formula, space group, system, functional, remark, result, observed
TlBO₃, R3̄c, -, r²SCAN, -, bulk modulus 143 GPa, -
La₂O₃, Pbcn, -, r²SCAN, -, energy of formation -3.63 eV per atom, "La2O3 (A-type hexagonal, P-3m1): formation enthalpy = -1793.7 kJ/mol"
Mn₃FeOs₄, P4/mmm, -, r²SCAN, -, calculated band gap 0.00 eV, -
TiCu₄In₅, Cmmm, -, r²SCAN, -, calculated band gap 0.00 eV, -
NaBaSnTaO6, F-43m, -, HSE06, -, net moment 0.00 μB per atom, -
CeSi2, I41/amd, no spin, r²SCAN, -, volume 19.8 Å³ per atom, -
Ga₂P₂HCl, Pmn2₁, -, HSE06, -, calculated least direct gap 2.84 eV; calculated band gap with spin-orbit coupling 2.84 eV, -
W₅Os₄C₄, P6₃/mmc, non-spin-polarized, r²SCAN, -, energy of formation -0.05 eV per atom, -
tau-MnAl, P4/mmm, -, r²SCAN, -, largest atomic moment 3.16 μB; magnetisation 0.00 T; size of the spin polarisation at Fermi level 0.00 %; lead of parallel spins over the best other order -47 meV per magnetic atom, "MnAl (L1_0, P4/mmm): saturation magnetisation = 0.704 T; MnAl (τ, P4/mmm): ordered moment = 1.94 μB (for Mn)"
Sr3BeO4, R-3c, (0001) surface, r2SCAN+rVV10, about 1.4 eV less on a face of like energy, semilocal ionisation energy 4.20 eV; semilocal electron affinity 0.37 eV, -
Th₂CdZnAs₂N₂, Pccm, -, r2SCAN+rVV10, -, energy of formation -1.30 eV per atom, -
WSeS, Pnma, -, HSE06, -, calculated band gap 1.77 eV, "WSeS (P3m1): optical gap = 1.9 eV (film, 1 layer, 0 K, photoluminescence)"
Pt₃GaGe₅, Pmn2₁, -, r²SCAN, -, density 10.62 g/cm³; energy above competing phases 56 meV/atom; cohesive energy 4.70 eV/atom; states at Fermi level 0.45 per eV per atom, -
Sc6Cu2O, P21/c, (10-1) surface, r2SCAN+rVV10, -, work function 2.81 eV, -
B₃S₄F, P3₁21, -, HSE06, -, calculated least direct gap 4.11 eV, -
Rh3Zn2P, P4132, -, r²SCAN, -, volume 14.2 Å³ per atom, -